First-principles data

According to DFT (r2SCAN), the (100) surface of NaGa4 in I4/mmm (6.3 Å film) has a surface energy per unit area of 0.73 J/m2. At the DFT (LDA) level, In2GaAlP4 in Cm shows a computed smallest direct gap of 0.864 eV. At the r2SCAN+rVV10 level, the (11-20) AlBN2 surface in P3m1, no. 156 (8.6 Å thick film) shows an electron affinity (EA) of 2.21 eV. According to RPBE, the (001) pyrite-type PdSe2 surface (12.2 Å thick film) has a workfunction of 4.66 eV. Measurements on PdSe2 (puckered pentagonal layered, Pbca) find a work function of 4.88 eV (film, 20 layers, Kelvin probe force microscopy). At the PBE+D3(BJ) level, a sheet of VCl3 in R-3, no. 148 (1L nanosheet) shows a nearest-neighbor distance averaged over all atoms of 2.371 Å, a vertical distance between the top and bottom atoms of 2.735 Å and a unit cell dimension a of 5.940 Å. According to r2SCAN+SOC, Th4AsP3 in Im-3m, no. 229 has a density of states within about 0.4 eV of the Fermi energy of 0.660 states/eV per atom. According to PBEsol+U, the (11-20) Zn2SeTe surface in P3m1, no. 156 (6.2 Å thick film) has a computed band-gap energy of 2.25 eV. When bulk ZnSe0.5Te0.5 (alloy, F-43m) is measured, the band gap is 2.3 eV. According to PET-OMAD-S (machine-learned potential), the (001) AuCu2Sn surface in Cmcm, no. 63 (6.6 Å thick film) has a surface energy per unit area of 0.92 J/m2. At the DFT (PBEsol) level, neutral V_Li (11-fold site) in Li2Sr2CTe in Pmn21, no. 31 (periodic cell with 24 atoms) (remark: doubtful: the moment doesn't fit the electron count, so bands are partly filled on this k-mesh) shows a total spin moment per cell of 0.877 μB and a largest on-site spin moment of 0.177 μB. According to DFT (LDA), MgZnCd2O4 in Amm2, no. 38 has a conduction-band effective mass of 0.10 m₀. At the rev-vdW-DF2 level, TiSn2S3Se3 in P3m1, no. 156 shows a density of states within about 0.4 eV of the Fermi energy of 0.174 states/eV per atom. At the hybrid DFT (HSE06) level, a (100) film of HfO2 (thickness ≈ 7 Å) shows a computed band-gap energy of 5.28 eV. At the DFT (PBEsol) level, GeSiCSn in P3m1 shows a density of states within about 0.4 eV of the Fermi energy of 0.087 states/eV per atom. According to DFT (PBEsol), the (100) Au4NI surface in I-4m2, no. 119 (10.8 Å thick film) has a density of states within about 0.2 eV of the Fermi energy of 0.141 states/eV per atom. At the DFT (LDA) level, a sheet of CrSiTe3 in R-3, no. 148 (number of layers: 2) shows an electron affinity (EA) of 4.76 eV. At the DFT (PBE) level, WMo in Imma, no. 74 shows a density of states within about 0.2 eV of the Fermi energy of 0.522 states/eV per atom.